Calculated properties

21R-SiC, -0.5% axial strain in the [0001] direction by DFT (PBEsol) → cell parameter a 3.082 Å, c lattice constant 52.63 Å, mass density 3.229 g/cm^3, mean nearest-neighbor separation 1.883 Å, distance from silicon to the closest atom in its first coordination shell 1.882 Å, longest Si–neighbour distance in the first coordination sphere 1.888 Å; vs observed: unstrained SiC (21R, R3m): a = 3.08, c = 52.89 Å; unstrained SiC (4-layer polytype, P63mc): density 3.2 g/cm³ (ceramic, sintered, mixed 4H/6H, powder with 1.69 wt% O)
SrBaHf2O6 (P4/mmm), +1.6% biaxial strain in (110), no Poisson relaxation by DFT (PBE) → calculated bandgap energy 3.48 eV
Bi2O2Se (I4/mmm) by MACE-MPA-0 (machine-learned potential) → mean atomic volume 19.1 Å3/atom; vs observed: volume 18.49 Å³/atom (diffraction)
löllingite-type RuAs2, ε = +1.5% along [010], all other strain components zero by PBE+SOC → calculated direct gap E_g,dir 0.767 eV
ordered PtS0.5Se1.5 (P2_1/m), ε = -1.5% along [001], all other strain components zero by PBE+D3(BJ) → mean nearest-neighbor separation 2.453 Å, distance from platinum to the closest atom in its first coordination shell 2.397 Å, longest Pt–neighbour distance in the first coordination sphere 2.521 Å
Ga2AlAs2Sb (Imm2), +2.25% uniaxial strain along [100], other dimensions held by r2SCAN meta-GGA → mean nearest-neighbor separation 2.522 Å, distance from antimony to the closest atom in its first coordination shell 2.632 Å, longest Sb–neighbour distance in the first coordination sphere 2.634 Å
A15 V3Co by DFT (PBE) (remark: doubtful) → near-Fermi-level density of states (DOS, window half-width ≈ 0.2 eV) 0.760 states/eV per atom
fcc Cu by DFT (PBEsol) → Fermi-level density of states 0.299 states/eV per atom, avg. Fermi velocity v_F 10.89 10⁵ m/s, Hill shear modulus 61.67 GPa, E_Hill 165.3 GPa, elastic tensor component C11 214.3 GPa, elastic tensor component C12 151.3 GPa; vs observed: shear modulus 48.3 GPa (293 K, 99.9% purity), Young's modulus 125 GPa (fcc, 298 K), C11 168.4 GPa (fcc), C12 122 GPa (cubic, single crystal, 298 K, adiabatic)
HfZrSe4 (Pmmn) by DFT (PBEsol) → ΔH_f -1.07 eV atom⁻¹
Mg2Sn3S4Se (Imm2) by DFT (PBEsol) → mean atomic volume 22.0 Å3/atom
PtCu2 (C2/m), +3% biaxial strain in the (001) plane, other dimensions held by DFT (PBE) → calculated bandgap energy 0.00 eV
ordered Hf0.25Zr0.75N (C2/m), +1.2% axial strain in the [100] direction by r2SCAN meta-GGA → calculated bandgap energy 0.00 eV
MoGeSi (I4mm), under biaxial strain of -1.2% in the (110) plane by MACE-MPA-0 (machine-learned potential) → mean atomic volume 14.2 Å3/atom
MgSnO3 (R32) by r2SCAN meta-GGA → calculated direct gap E_g,dir 3.132 eV
ordered In0.5Ga0.5N (P-4m2), under biaxial strain of -0.5% in the (001) plane by GW (G0W0 from PBE) → calculated bandgap energy 0.90 eV; vs observed: In0.5Ga0.5N (alloy, wurtzite, P63mc): band gap 1.75 eV (film, 295 K, optical absorption)
CdZn3Se2Te2 (Pm) by r2SCAN meta-GGA → Cd-site bond length averaged over the 4 nearest neighbours 2.755 Å
Li2DyCo (P-43m) by DFT (PBE) → mean atomic volume 17.4 Å3/atom
W3VS7Se (P3m1) by DFT (PBE) (remark: doubtful: it includes the strain energy of another functional's geometry) → ΔH_f -0.83 eV atom⁻¹
LiC6 (P6/mmm), +3% biaxial strain in the (0001) plane by GFN1-xTB (tight binding) → lowest zone-center optical phonon frequency (negative if imaginary) 191.4 cm^-1
Hf2Ti2NbN5 (Cm), +1% axial strain in the [001] direction by DFT (PBEsol) → longest N–neighbour distance in the first coordination sphere 2.309 Å, average transverse strain -0.208 %
SiO2 (I4/mmm) by LAK → calculated direct gap E_g,dir 5.679 eV; vs observed: SiO2 (P42/mnm): optical gap 8.75 eV (single crystal, 290 K, optical absorption threshold)
HfZrTi2S8 (Cmm2) by DFT (PBE) (remark: without LO-TO splitting) → highest optical phonon frequency at Γ 394 cm^-1
RuCoAl2 (Fm-3m) by PET-MAD-S 1.6 (machine-learned potential) → Hill shear modulus 127.0 GPa, E_Hill 314.4 GPa, elastic tensor component C11 346.2 GPa, elastic tensor component C12 126.0 GPa, elastic tensor component C44 139.8 GPa, isotropic Poisson ratio (VRH) 0.237
NbN (Fm-3m), same cell size and shape as ZrN by DFT (PBE) → bulk modulus 178 GPa; vs observed: unstrained NbN (Fm-3m): bulk modulus 348 GPa